Calculated properties

Q: What does rev-vdW-DF2 give for WMoSe2Te2 (Pm)?
A: The theoretical min. direct gap is 1.139 eV.

Task: estimate the HSE06@PBE result for orthorhombic AgLiS (100) (Cmcm) (4.5 Å film).
Answer: theoretical min. direct gap 3.538 eV

Q: What does PBEsol give for anticotunnite sodium sulfide (001) (8.3 Å film)?
A: The theoretical min. direct gap is 1.893 eV.

Q: What does HSE06 give for the (0001) facet of quartz (silica) (P3_221) (9.2 Å film)?
A: The theoretical min. direct gap is 5.283 eV.
Experimentally, bulk SiO2 (P42/mnm) has an optical gap of 8.75 eV (single crystal, 290 K, optical absorption threshold).

Q: What does PBEsol give for rhombohedral InBP2 (11-20) (R3m) (7.2 Å film)?
A: The theoretical min. direct gap is 0.716 eV.

Task: estimate the BLYP+D3(BJ) result for a (110) film of InP (about 12 Å thick, with As for the outermost P).
Answer: theoretical min. direct gap 1.137 eV

Q: What does HSEsol give for cotunnite-type barium hydride?
A: The theoretical min. direct gap is 4.249 eV.

Q: What does PBE+D3(BJ) give for CuPt-ordered InP0.5As0.5 (11-20) (R3m) (6.3 Å film)?
A: The theoretical min. direct gap is 0.836 eV.